Calculated properties

monoclinic Cd2Si2PAs3 (C2) | vdW-DF3-opt2 | volume: 23.6 Å³/atom
orthorhombic Co2Fe5Mn (Cmm2) | MACE-MPA-0 (machine-learned potential) | volume: 11.6 Å³/atom
monoclinic Cd2Mg2STe3 (Cm) | r2SCAN meta-GGA | volume: 31.6 Å³/atom
cubic Al2Ir6B (Fm-3m) | PET-OMAD-S (machine-learned potential) | volume: 13.4 Å³/atom
orthorhombic Zn2Au5PdCa8 (Fmm2) | DFT (PBEsol) | volume: 24.5 Å³/atom
orthorhombic ZrHfAs2S2 (Imm2) | MACE-MPA-0 (machine-learned potential) | volume: 19.3 Å³/atom
Mn2Al (Fmmm) | DFT (PBEsol) (remark: doubtful: it relaxed to a cell whose proportions differ from the given one's by over 8%) | volume: 11.2 Å³/atom
monoclinic Sn2Ag4Ba3 (C2/m) | r2SCAN meta-GGA | volume: 32.2 Å³/atom
tetragonal AgLaMgSi2 (I-4m2) | DFT (PBEsol) | volume: 19.8 Å³/atom
monoclinic Al2O3 (P21/c) | r2SCAN meta-GGA | volume: 9.5 Å³/atom; vs expt.: Al2O3 (R-3c): volume = 8.47 Å³/atom (diffraction)
Ra2IBr7 (P1) | DFT (PBEsol) | volume: 35.0 Å³/atom
orthorhombic Ni2NbTa (Imma) | r2SCAN meta-GGA | volume: 14.3 Å³/atom
monoclinic BaGe3Te4 (Pm) | DFT (PBEsol) | volume: 29.8 Å³/atom
orthorhombic WMoTa2S8 (Pmm2) | optPBE-vdW | volume: 19.6 Å³/atom
Sr5MgIn4 (P4/mmm) | r²SCAN+D4 | volume: 33.7 Å³/atom
orthorhombic Bi3YO4Se2 (Amm2) | SG4 | volume: 17.8 Å³/atom
orthorhombic SrSO2 (Aea2) | MS1 | volume: 16.9 Å³/atom
hexagonal NaBC (P-6m2) | AM05 | volume: 9.5 Å³/atom
hexagonal IrTiP (P-62m) | r2SCAN meta-GGA | volume: 14.0 Å³/atom
monoclinic Cd2BaCs2Se4 (C2/m) | HSE06 hybrid DFT | volume: 36.1 Å³/atom
tetragonal Ag3CoZr4 (P4/mmm) | DFT (PBEsol) | volume: 18.2 Å³/atom
Bi2Te2Se (C2/m) | rev-vdW-DF2 | volume: 32.8 Å³/atom
orthorhombic SnSeCNF (Pnma) | rev-vdW-DF2 | volume: 20.5 Å³/atom
CdZnO2 (Pna21) | MACE-MPA-0+D3(BJ) (machine-learned potential) | volume: 14.2 Å³/atom
cubic Co16Ru3FeZr4 (P-43m) | DFT (PBEsol) | volume: 12.4 Å³/atom
orthorhombic PtHf2Si3 (Fmmm) | PET-OMat-S (machine-learned potential) | volume: 16.8 Å³/atom
monoclinic GaAl3La4 (C2/m) | r2SCAN meta-GGA | volume: 26.3 Å³/atom
monoclinic CoSc5 (C2/m) | r²SCAN+rVV10 | volume: 21.3 Å³/atom
Ag2HgSiSeTe3 (Cm) | PET-OMat-S (machine-learned potential) | volume: 31.0 Å³/atom
hexagonal NbTa7N8 (P-6m2) | PET-OMat-S (machine-learned potential) | volume: 10.8 Å³/atom
Au2Ag3Cu2 (Cmmm) | DFT (PBEsol) | volume: 15.3 Å³/atom
Nb2MoWSe8 (Pmm2) | GFN1-xTB (tight binding) | volume: 18.5 Å³/atom